At the GGA-PBEsol level, InNbS4 (I-4) shows a lowest zone-centre optic mode frequency (negative when imaginary) of 63.18 cm-1.
At the GGA-PBE level, tetragonal CrNi3Tl2Se4 (No. 115) (uniaxial [001] strain of +0.5%) shows an a-axis lattice constant of 3.912 angstrom, a length of lattice vector c of 14.17 angstrom, a ρ_calc of 7.295 g cm⁻³, an average nearest-neighbor distance of 2.581 angstrom, a d_min(Cr–first shell) of 2.422 angstrom and a largest Cr–ligand distance in the first coordination shell of 2.766 angstrom.
At the MACE-MPA-0 (machine-learned potential) level, ZrNiSi2 (Pmc21) (+0.5% biaxial strain in the (100) plane) shows an E(ε) − E(0) of 0.627 meV per atom and an average of the two in-plane principal stresses (tension taken as positive) of 1.341 GPa.
At the rev-vdW-DF2 level, trigonal Ge2Sc2Te5 (No. 164) (P-3m1 atomic arrangement with 0% mixed pairs) shows a V/N of 27.5 Å³ per atom.
According to GGA-PBEsol, orthorhombic Sn2CGe (No. 31) has a N(E) within ~0.2 eV of EF of 0.091 states/eV per atom.
At the PW91 level, Cu2SnS3 (Cc) (-3% biaxial strain in the (001) plane) shows a V/N of 20.1 Å³ per atom. When unstrained Cu2SnS3 (Cc) is measured, the volume is 20.06 Å³/atom (293 K, diffraction).
At the PET-OMat-S (machine-learned potential) level, Y2GaN3 (I4/mmm) shows a modulus of rigidity (Hill average) of 97.47 GPa, a VRH-averaged elastic modulus E of 238.4 GPa, a C11 of 274.6 GPa, a C12 of 43.88 GPa, a C13 of 98.02 GPa and a C33 of 265.3 GPa.
According to GGA-PBE, trigonal InGaN2 (No. 156) (P3m1 atomic arrangement with 12% mixed pairs) (remark: doubtful: it includes the strain energy of another functional's geometry) has a ΔHf of -0.07 eV atom⁻¹.
At the GGA-PBEsol level, tetragonal Cr6RuRhN2 (No. 123) shows a N(E) within ~0.2 eV of EF of 1.305 states/eV per atom.
According to HSEsol, trigonal ScInN2 (No. 156) (at a pressure of 5 GPa) has a calculated band gap of 2.59 eV.
According to HSE06@PBE, monoclinic InGaO3 has a calculated lowest direct bandgap of 2.738 eV. In the lab, it shows a band gap of 3.3 eV (β-Ga2O3 type, approximate).
According to GGA-PBE, ZrRuC (P-62m) (+2.4% biaxial strain in the (11-20) plane) has an a-axis lattice constant of 6.416 angstrom, a length of lattice vector c of 3.386 angstrom, a ρ_calc of 8.612 g cm⁻³, an average nearest-neighbor distance of 2.387 angstrom, a d_min(C–first shell) of 2.211 angstrom and a largest C–ligand distance in the first coordination shell of 2.582 angstrom.